Simulation summary

Q: What does PBEsol give for the indium aluminum gallium antimonide In8AlGaSb10 in Cm (remark: doubtful: it includes the strain energy of another functional's geometry)?
A: The formation energy is -0.08 eV per atom.

Task: estimate the SevenNet-0 (machine-learned potential) result for intermetallic Ru4CoNiAl6 in Cmmm.
Answer: formation energy -0.70 eV per atom

Q: What does PBEsol give for Cs3BiSbBr9 in P3m1?
A: The formation energy is -1.37 eV per atom.

Task: estimate the PBE result for YInN2 in P3m1 (remark: doubtful: it includes the strain energy of another functional's geometry).
Answer: formation energy -0.69 eV per atom

Q: What does LDA give for the cadmium magnesium zinc selenide CdMgZn4Se6 in P3m1?
A: The formation energy is -0.72 eV per atom.

Q: What does LDA give for PAsO4 in Pnma (remark: doubtful: it includes the strain energy of another functional's geometry)?
A: The formation energy is -2.02 eV per atom.

Task: estimate the PBE+D3(BJ) result for a 2D slab of niobium tungsten selenide NbWSe4 in Cm (1 layer).
Answer: formation energy -0.57 eV per atom

Q: What does r2SCAN+SOC give for Zr3C2N in P6_322 (remark: doubtful: it includes the strain energy of another functional's geometry)?
A: The formation energy is -1.19 eV per atom.

Q: What does PBEsol give for the aluminum scandium oxide AlScO3 in C2/m?
A: The formation energy is -3.36 eV per atom.

Task: estimate the LDA result for a sheet of TiSnS4 in C2/m (1 layer).
Answer: formation energy -0.93 eV per atom

Q: What does MACE-MPA-0 (machine-learned potential) give for Zr2RuPtNi2Si4 in C222?
A: The formation energy is -0.83 eV per atom.

Q: What does PBE+D3(BJ) give for Nb2Br5Cl3 in Cm?
A: The formation energy is -1.22 eV per atom.

Task: estimate the PBEsol result for Ag8OF3 in P-3m1.
Answer: formation energy -0.52 eV per atom

Q: What does PBE+D3 give for rocksalt rubidium chloride in Fm-3m (remark: doubtful: it includes the strain energy of another functional's geometry)?
A: The formation energy is -2.10 eV per atom.
Experiment gives it a formation enthalpy of -430.5 kJ/mol (298 K, thermochemical table).

Q: What does r2SCAN give for a sheet of SnPtS4?
A: The formation energy is -0.48 eV per atom.

Task: estimate the optB88-vdW result for Ge3C in P3m1 (remark: doubtful: it includes the strain energy of another functional's geometry).
Answer: formation energy 0.58 eV per atom